Simulation summary

1. Ag8 Sn3 (C2/m), (100) face, 4.5-Å-thick slab: r2SCAN work function Φ 4.26 eV
2. Ta2Au (Fmmm), Zr substituting for Ta, 5.56% Zr: HSE06 density of electronic states g(E) within roughly 0.4 eV on either side of the Fermi level 0.534 states/eV per atom
3. B-type Y2O3: HSE06 V/N 13.7 A^3/atom [measured: Y2O3 (Ia-3): volume 14.87 Å³/atom (diffraction)]
4. ilmenite-type ZnSnO3 (R-3), (11-20) surface, 5.3 Å film: LDA IP 7.21 eV
5. F6 Mg1 Sn1 (R-3), Sn-site Sb, 1 in every 4 substituted: PBEsol substitutional energy 2.05 eV
6. Nb2Ni2GeSi (Pmc21), (110) surface, 9.8 Å film: vdW-DF-cx work function Φ 3.42 eV
7. L12 Fe3Pt: LDA density of electronic states g(E) within roughly 0.4 eV on either side of the Fermi level 1.570 states/eV per atom, spin polarisation near the Fermi level -0.28 %, maximum spin magnetic moment on a single atom 2.308 Bohr magnetons [measured: ordered moment 2.7 μB (for Fe)]
8. Cu1 Mo1 Zr2, slab cut parallel to the (110) plane, thickness ≈ 7 Å, Au substituted for the outermost Cu: LDA density of electronic states g(E) within roughly 0.2 eV on either side of the Fermi level 1.064 states/eV per atom
9. In3 O2 Sr7 (P2/m), neutral In vacancy (next to 12 Sr), 24-site supercell: HSE06 density of electronic states g(E) within roughly 0.4 eV on either side of the Fermi level 0.288 states/eV per atom
10. Rh1 Si1 Ta1 (Pnma), Rh-site Ag, Ag doping level: 25%: SOGGA11 density of electronic states g(E) within roughly 0.4 eV on either side of the Fermi level 0.457 states/eV per atom
11. BaGeAs (P-6m2), (11-20) surface, 4.6 Å film: HSE06 theoretical VBM–CBM gap 0.00 eV
12. Mo6 Ti1 (Fmmm): LDA density of electronic states g(E) within roughly 0.2 eV on either side of the Fermi level 0.709 states/eV per atom
13. HfZrIr6 (P4/mmm): OFR2 density of electronic states g(E) within roughly 0.4 eV on either side of the Fermi level 0.750 states/eV per atom
14. B2 Ga1 P3 (Imm2), (100) face, 10.1-Å-thick slab: r2SCAN+SOC electron affinity 4.77 eV
15. Au1 Hf4 Ir1 Si4 (P4/m): HSE06 density of electronic states g(E) within roughly 0.4 eV on either side of the Fermi level 0.307 states/eV per atom
16. Hg1 Pb1 Sn2 Te4 (Pmmm), Sn-site Au, 1 in every 8 substituted: PBEsol density of electronic states g(E) within roughly 0.4 eV on either side of the Fermi level 0.341 states/eV per atom
17. SnGe2Si4 (P1), Tl substituting for Sn (next to 1 Ge, 1 Si and 2 Sn), 1 in 4: mBEEF density of electronic states g(E) within roughly 0.4 eV on either side of the Fermi level 0.041 states/eV per atom
18. ordered Ga0.6Al0.4P0.2Sb0.8 (R3m): PBEsol Debye temperature from elastic constants 280.1 K
19. Co3 Si5 V1 (I-4m2): PBEsol density of electronic states g(E) within roughly 0.4 eV on either side of the Fermi level 0.372 states/eV per atom
20. Sc4RuPd2Zn (C2/m): PBEsol V/N 17.2 A^3/atom
21. Ca3 Mn1 Ni1 O6 (R-3c): PBEsol (remark: not the ground state) V/N 11.2 A^3/atom
22. Ge3 La2 Mg1 Ni4 (P-4m2): r2SCAN+SOC density of electronic states g(E) within roughly 0.4 eV on either side of the Fermi level 0.693 states/eV per atom
23. Ni1 P1 Se3 (C2/m), two-dimensional structure, 1L: rVV10 (remark: not the ground state) net magnetization 0.37 μB/atom
24. Hf1 S6 Ta1 Zr1 (P312): vdW-DF-cx (remark: doubtful: it includes the strain energy of another functional's geometry) enthalpy of formation -1.58 eV/atom
25. O12 Y4 Zr3 (R-3), (0001) face, 8.8-Å-thick slab: vdW-DF3-opt1 IP 6.86 eV
26. Cu1 Ni2 Ru1 (R3m), (11-20) face, 7.7-Å-thick slab: BLYP theoretical VBM–CBM gap 0.00 eV
27. TaIr2 (P-1): r2SCAN V/N 15.4 A^3/atom
28. Te1 Ti5 (Cmmm), neutral Ti vacancy (site 2 of 3), supercell size: 36 atoms, chemical potential limit: Ti-rich: r2SCAN formation enthalpy 1.90 eV
29. Rh1 Si3 Y3 (P-1): r2SCAN length of lattice vector a 4.226 Å, lattice constant b 5.697 Å, unit-cell parameter c 12.86 Å
30. SnGe6Si (Cm), neutral Ge vacancy (site 6 of 6), 32-atom cell, from the pure elements: r2SCAN formation enthalpy 2.45 eV
31. C1 Cl8 Sc5 (C2/m), Cl-site I (site 2 of 4), 1 in every 16 substituted: HSE06 density of electronic states g(E) within roughly 0.4 eV on either side of the Fermi level 0.252 states/eV per atom
32. Ga2Al6N7P (P3m1), neutral N vacancy (site 6 of 7), 48-atom cell: SG4 density of electronic states g(E) within roughly 0.4 eV on either side of the Fermi level 0.119 states/eV per atom